Calculated properties

- Ti2SnGeO8 [Cmm2]: HSE06 calculated band gap 3.3 eV
- Ba2ScNbO6 [P4/mmm, tetragonal]: BLYP calculated band gap 0.6 eV
- LiAgIn2Se4 [I-4, tetragonal]: PBE0@PBE calculated band gap 2.4 eV
- Fe2Co3Ni3 [Pmc2_1, orthorhombic], [001]–[010] shear strain: +3.6%: PBEsol calculated band gap 0.0 eV
- ordered Sn0.5Si0.125Ge0.375 [P3m1, trigonal], +3% biaxial strain in (0001), no Poisson relaxation: PBEsol calculated band gap 0.0 eV
- Zr3Si3N8 [R-3m, rhombohedral]: HSE06@PBE calculated band gap 2.3 eV
- Zn2NI [P3m1, trigonal]: GW (G₀W₀@PBE) calculated band gap 0.8 eV
- KBiHf2O6 [P4/mmm, tetragonal]: PBE calculated band gap 2.1 eV
- La2FeZrS6 [Fm-3m, cubic]: RPBE calculated band gap 0.2 eV
- CaS [Fm-3m], on the lattice of SrS: r2SCAN calculated band gap 3.1 eV; vs measured: unstrained CaS (Fm-3m): band gap 4.43 eV (roughly, an indirect gap between Γ and X, at an unstated temperature)
- CoPd2Pt [Cm], on the lattice of CoPd2Ni: revPBE calculated band gap 0.0 eV
- lutetium(III) fluoride (LuF3) [P-3m1, trigonal], at p = 12 GPa: GW (G₀W₀@PBE) (remark: doubtful) calculated band gap 7.2 eV
- YAl3O6 [R3, rhombohedral]: HSE06@PBE calculated band gap 6.9 eV
- InBSb2 [Pmma]: LDA calculated band gap 0.0 eV
- NiPdGeSi [Pm], +2% biaxial strain in the (100) plane: PBE calculated band gap 0.0 eV
- Sr5Sb3O12 [P-1, triclinic], -1.6% uniaxial strain parallel to [010]: PBE calculated band gap 0.0 eV
- KNi2In9 [P6/mmm, hexagonal], +1% (11-20) biaxial strain: PBEsol calculated band gap 0.0 eV
- NaLiO [F-43m]: GW (G₀W₀@LDA) calculated band gap 5.2 eV
- Li2BaTa2O7 [I4/mmm, tetragonal]: SCAN calculated band gap 2.6 eV
- Cd3Br4Cl2 [P-1, triclinic], -2.4% (100) biaxial strain: PBE0@PBE calculated band gap 4.9 eV
- Ta3WC2 [P3m1, trigonal]: TPSS calculated band gap 0.0 eV
- lithium niobite (LiNbO2), -0.5% (0001) biaxial strain: GW (G₀W₀@PBE) calculated band gap 2.4 eV
- FeCoPdAu [Pmmm, orthorhombic]: revPBE calculated band gap 0.0 eV
- TiCuAl2 [P4/mmm]: PBEsol calculated band gap 0.0 eV